Simulation summary

In the lab, Bi7O5F11 (C2) shows a band gap of 4.05 eV (UV-vis diffuse reflectance). According to RPBE, monoclinic Bi7O5F11 (space group C2, No. 5) has a calculated least direct gap of 3.97 eV.

Experiment gives Cu2ZnGeS4 (I-4) a band gap of 2.25 eV (single crystal, spectroscopic ellipsometry at room temperature). According to r²SCAN0, kesterite CZGeS (space group I-4, No. 82) (at the r2SCAN geometry) has a calculated least direct gap of 2.81 eV.

As measured, SrTa2O6 (Pnma) has a band gap of 4.4 eV (orthorhombic). According to r²SCAN+D3, orthorhombic strontium metatantalate (SrTa2O6) (space group Pnma, No. 62) has a calculated least direct gap of 3.87 eV.

When Li2ZrO3 (C2/c) is measured, the smallest direct gap is 5.5 eV (powder, UV-vis diffuse reflectance). At the HSEsol level, m-lithium zirconium oxide shows a calculated least direct gap of 5.55 eV.